* AuFeO<sub>8</sub>V<sub>2</sub> (space group P2<sub>1</sub>/m): PBE+U volume 12.2 Å3/atom
* CuPt-ordered As<sub>2</sub>GaIn, +4.5% biaxial strain parallel to (0001): PET-OMat-S (machine-learned potential) volume 28.6 Å3/atom
* PbTi<sub>3</sub> (space group P6<sub>3</sub>/mmc), +3.6% biaxial strain parallel to (0001): PBEsol volume 18.7 Å3/atom
* AgTaN2 (space group R-3m): PBE volume 12.8 Å3/atom
* β-silicon carbide: GFN1-xTB (tight binding) volume 11.3 Å3/atom; vs observed: volume 10.35 Å³/atom (diffraction)
* TiNbO4 (space group I41/a): LDA volume 9.9 Å3/atom
* NiAs-type manganese(II) selenide: r2SCAN volume 19.7 Å3/atom; vs observed: MnSe (P63mc): volume 24.70 Å³/atom (diffraction)
* Zr2TiN3 (space group P-3m1): rev-vdW-DF2 volume 11.2 Å3/atom
* NdB6 (space group Pm-3m), at 2.5 GPa: PBEsol volume 9.7 Å3/atom; vs observed: NdB6 (Pm-3m) at ambient pressure: volume 10.05 Å³/atom (diffraction)
* Cd<sub>2</sub>PbTe<sub>3</sub> (space group P3m1): PET-OMat-S (machine-learned potential) volume 40.1 Å3/atom
* AgAuSn<sub>8</sub> (space group C222), -1.5% biaxial strain parallel to (001): SevenNet-l3i5 (machine-learned potential) volume 26.2 Å3/atom
* CuRuTaTi (space group P4mm): r2SCAN volume 14.8 Å3/atom